DFT results

| Compound | Space group | System | observed | Theory | Remark | Result |
|---|---|---|---|---|---|---|
| Mn3Ir | Pm-3m | - | band gap 0 eV (L12 (AuCu3 type), metallic, no gap) | PBEsol+DMFT | - | theoretical VBM–CBM gap 0.00 eV |
| ZrTl2Ga | I4/mmm | - | - | PET-OMat-S (machine-learned potential) | - | compression modulus 70 GPa |
| Ta3Hf4 | I4/mmm | - | - | MACE-MPA-0 (machine-learned potential) | - | elastic constant C44 47.24 GPa; Hill-averaged Poisson ratio 0.391; polycrystalline P-wave velocity 3.379 km s⁻¹; transverse acoustic velocity v_T in polycrystalline form 1.431 km s⁻¹; Debye characteristic temperature from elastic data 176.0 K |
| rutile MgF2 | - | - | band gap 12.4 eV (reflectance) | HSE | - | theoretical VBM–CBM gap 9.47 eV |
| Cu2HgGeSe3Te | Ama2 | - | - | GGA-PBEsol | - | atomic volume 24.1 Å3/atom |
| SrAg5 | F-43m | - | - | MS-PBEl | - | ΔH_f -0.15 eV per atom |
| LuZrNO2 | I2_12_12_1 | at 8 GPa | - | r²SCAN | - | atomic volume 12.6 Å3/atom |
| ScSb3Se4Te2 | - | atomically thin sheet, uniaxial strain of +2% in the sheet plane, transverse to the shortest primitive vector | - | DFT-LDA | doubtful | E_vac − E_CBM 5.01 eV |
| V3NbMn4 | Pmmm | - | - | MACE-MPA-0 (machine-learned potential) | - | compression modulus 246 GPa |
| Sr2CdH6 | P-3m1 | - | - | M06-SX | - | theoretical VBM–CBM gap 2.44 eV |
| Pd5Ni7 | Cmmm | - | - | EAM (force field) | - | min. optical phonon freq. at Γ (imag. as negative) 65.17 1/cm |
| Ta7Pt6 | R-3m | under uniaxial strain of -0.5% in the [11-20] direction | - | HSE | - | theoretical VBM–CBM gap 0.00 eV |